Within r²SCAN+D3(BJ), the Si_Bi defect (site 1 of 3) in Bi3InSe6 (Cm) (1 out of 9) is found to have a unit-cell parameter a of 7.067 Å, a b-axis lattice constant of 4.084 Å, a unit cell dimension c of 19.58 Å, an average of the 6 shortest interatomic distances from the doping site of 2.936 Å and a relative change in volume per atom of -0.114 %. Mg2Ge (P31m) was studied in r²SCAN, where its unit-cell parameter a equals 7.080 Å and its unit cell dimension c equals 4.121 Å. Within GGA-PBEsol, the Si_Ge defect in MnFeGe (Pnma) (x_Si = 12.5%) is found to have a unit-cell parameter a of 6.347 Å, a b-axis lattice constant of 3.183 Å, a unit cell dimension c of 7.463 Å, an average of the 9 shortest interatomic distances from the doping site of 2.410 Å and a relative change in volume per atom of -0.817 %. The Cl_O defect (2-fold site) in α-UO3 (P-3m1) (1 out of 27) was studied in GGA-PBEsol (remark: doubtful: the cells may differ in a second way, such as a distortion that only some of them made, so their differences needn't come from the stated change), where its unit-cell parameter a equals 3.705 Å, its unit cell dimension c equals 4.312 Å, its average of the 2 shortest interatomic distances from the doping site equals 2.528 Å and its relative change in volume per atom equals 5.279 %. The In_Ga defect in Mn3GaN (Pm-3m) (1 out of 7) was studied in GGA-PBEsol, where its unit-cell parameter a equals 3.737 Å, its average of the 12 shortest interatomic distances from the doping site equals 2.696 Å and its relative change in volume per atom equals 1.178 %. Within r²SCAN, the As_Ge defect (site 4 of 4) in Ge4C (P-1) (1 out of 24) is found to have a unit-cell parameter a of 3.737 Å, a b-axis lattice constant of 5.251 Å, a unit cell dimension c of 9.754 Å, an average of the 4 shortest interatomic distances from the doping site of 2.439 Å and a relative change in volume per atom of 0.564 %. Within r²SCAN, the Pb_In defect (site 2 of 3) in ordered Sc0.125In0.75Al0.125N (C2/m) (1 out of 12) is found to have a unit-cell parameter a of 21.33 Å, a b-axis lattice constant of 3.251 Å, a unit cell dimension c of 5.630 Å, an average of the 6 shortest interatomic distances from the doping site of 2.395 Å and a relative change in volume per atom of 1.866 %. pyrite LiO2 was studied in r²SCAN, where its unit-cell parameter a equals 4.779 Å, its ρ equals 2.370 g/cc and its average nearest-neighbour interatomic distance equals 1.579 Å. The Na_Ba defect (12-fold site) in Ba3Ti4O9 (R-3m) (1 out of 6) was studied in r²SCAN, where its unit-cell parameter a equals 5.610 Å, its unit cell dimension c equals 22.92 Å, its average of the 12 shortest interatomic distances from the doping site equals 2.937 Å and its relative change in volume per atom equals -1.467 %. MgTi2Nb (P4/mmm) was studied in r²SCAN, where its unit-cell parameter a equals 3.310 Å and its unit cell dimension c equals 6.801 Å. Pb2VO2F5 (P-1) was studied in HSE, where its unit-cell parameter a equals 5.857 Å, its b-axis lattice constant equals 7.362 Å and its unit cell dimension c equals 8.259 Å. Measurements on Pb2VO2F5 (P-1) find a = 5.668, b = 7.349, c = 8.315 Å (single crystal, 100 K, single-crystal X-ray diffraction, on the paper's own axes). NbCoAl5 (P4/mmm) was studied in r²SCAN, where its unit-cell parameter a equals 4.036 Å and its unit cell dimension c equals 6.528 Å.